First-principles data

bcc elemental sodium / r²SCAN+D3 / mean atomic volume 36 Å³/atom [experiment: volume 37.71 Å³/atom (5 K, diffraction)]
sillenite-type TiBi₁₂O₂₀ / SCAN / computed E_g^dir 3.01 eV
sulvanite Cu3NbSe4 in P-43m / optB86b-vdW / lattice constant a 5.629 angstrom [experiment: a = 5.654 Å (powder)]
cubic cobaltous oxide in Fm3̄m / r²SCAN+U, with HSE06's ε∞ / highest zone-centre mode frequency (LO/TO splitting included) 580 1/cm / wavenumber of the LO mode at the zone centre 580 1/cm [experiment: zone-centre LO phonon 520 cm⁻¹ (rock-salt, neutron scattering)]
iridarsenite (iridium diarsenide) in P2₁/c, on the r2SCAN structure / G0W0@r²SCAN / computed band-gap energy 1.2 eV [experiment: optical gap 1.0 eV (298 K, approximate)]
A15 V₃Ge in Pm3̄n / SCAN / stiffness matrix element C33 309 GPa / stiffness matrix element C44 57.1 GPa / stiffness matrix element C66 57.1 GPa [experiment: C44 70.3 GPa (300 K)]
bowieite (dirhodium trisulfide) / PBE0 / computed E_g^dir 1.84 eV [experiment: band gap 0.8 eV (300 K, thermal activation)]
tetragonal Ag₂Sc in I4/mmm / revPBE+D3 / lattice constant a 3.479 angstrom / cell length c 8.798 angstrom [experiment: a = 3.519, c = 8.992 Å (MoSi2 type)]
cubic uranous oxide, on the r2SCAN+U structure / r²SCANh / computed band-gap energy 1.8 eV [experiment: optical gap 2.0 eV (fluorite, approximate value)]
orthorhombic lanthanum rhodium oxide (LaRhO₃) in Pnma / revPBE+D3 / mean atomic volume 13 Å³/atom [experiment: volume 12.43 Å³/atom (294 K, diffraction)]
rhombohedral zinc orthogermanate (Zn₂GeO₄) in R3̄ / HSE06 hybrid DFT / lattice constant a 14.299 angstrom / cell length c 9.552 angstrom [experiment: a = 14.27, c = 9.581 Å (diffraction)]
niobium tin carbide MAX phase / r²SCAN0 / bulk modulus B_0 191 GPa [experiment: bulk modulus 180 GPa (211 MAX phase, hexagonal, powder, 300 K, high-pressure synchrotron XRD in DAC)]
rhombohedral trinickel tellurate (Ni₃TeO₆) in R3 / r²SCAN+U (remark: in its own antiferromagnetic order) / net magnetic moment μ 0.0 μB per atom
berthierite (FeSb₂S₄) / r²SCAN, corrected for spin-orbit coupling / enthalpy of formation -0.3 eV atom⁻¹ [experiment: formation enthalpy -256.2 kJ/mol (298.15 K, critical compilation of equilibrium and calorimetric data)]
Ba2YGaTe5 in Cmc21 / HSE06, corrected for spin-orbit coupling / enthalpy of formation -1.5 eV atom⁻¹
cubic europous oxide (EuO) in Fm3̄m / HSE06 hybrid DFT / enthalpy of formation -2.7 eV atom⁻¹ [experiment: formation enthalpy -592 kJ/mol (298 K)]
eta-Ni₃Ti in P6₃/mmc / MACE-MPA-0 (a learned potential that was trained on PBE), at its own relaxed structure and not DFT's / mean atomic volume 12 Å³/atom [experiment: volume 11.67 Å³/atom (diffraction)]
orthorhombic calcium dichloride in Pnnm / revPBE+D3 / enthalpy of formation -2.6 eV atom⁻¹ [experiment: formation enthalpy -795.8 kJ/mol]
trigonal iron dibromide (FeBr₂) in P3̄m1 / PBEsol+U (remark: on the crystal relaxed again in that, with a U of 3.5 eV on Fe) / static k value 7
Bi2CdS4 in C2/m / PBE+D3 / mean atomic volume 24 Å³/atom
hexagonal Mo₃Ni₂O₈ in P6₃mc / r²SCAN+U / mean atomic volume 11 Å³/atom
RbBi2 in Fd-3m / BEEF-vdW / mean atomic volume 39 Å³/atom
chalcopyrite copper gallium ditelluride in I4̄2d / PBE0 / shear modulus of a randomly oriented polycrystal 27.4 GPa / Young's modulus (isotropic average) 70.0 GPa / ν_iso 0.279 / stiffness matrix element C11 76.3 GPa / stiffness matrix element C12 40.0 GPa / stiffness matrix element C13 41.1 GPa [experiment: Young's modulus 60.4 GPa (chalcopyrite, ultrasound)]
orthorhombic ZrCuRbSe₃ in Cmcm / vdW-DF-cx / mean atomic volume 25 Å³/atom